| formula | symmetry | system | method | remark | result | experimental value |
|---|---|---|---|---|---|---|
| CoRh6Ag | P4/mmm | - | DFT-r2SCAN | not the ground state; doubtful | V/N 13.9 Å³/atom | - |
| MgLa3Mn | Pm-3m | - | DFT-PBEsol | - | theoretical electronic band gap 0.00 eV | - |
| Cr6InP | Pm-3 | - | SevenNet-l3i5 (machine-learned potential) | - | V/N 12.4 Å³/atom | - |
| trirutile-type MgBi2O6 | - | +3% axial strain in the [110] direction | SevenNet-l3i5 (machine-learned potential) | - | V/N 13.7 Å³/atom | - |
| Ba2PbO2S2 | P21/m, #11 | - | GW (G0W0 from r2SCAN) | - | theoretical electronic band gap 2.52 eV | - |
| Sr2FeWO6 | Fm-3m, #225 | FM state | DFT-PBEsol | doubtful | V/N 11.7 Å³/atom | Sr2FeWO6 (P21/c): volume 12.57 Å³/atom (diffraction) |
| Ti4RuFe3 | I4/mmm | - | DFT-PBEsol | - | V/N 12.8 Å³/atom | - |
| Ge2Si2C | Imm2 | -2.4% biaxial strain in the (100) plane | DFT-r2SCAN | - | lattice constant a 3.657 angstrom; cell length b 3.547 angstrom; unit cell dimension c 25.30 angstrom; volumetric mass density 4.319 g cm⁻³; average nearest-neighbor distance ⟨dNN⟩ 2.147 angstrom; shortest Si–neighbor distance in the first coordination shell 2.032 angstrom | - |